MS2 predicts that tetragonal anhydrous lithium hydroxide (P4/nmm) has a volume per atom of 9 Å3/atom. In the lab, it shows a volume of 9.08 Å³/atom (diffraction). DFT (LDA) predicts that P-phase sodium metaniobate has a volume per atom of 11 Å3/atom. In the lab, it shows a volume of 11.89 Å³/atom (diffraction).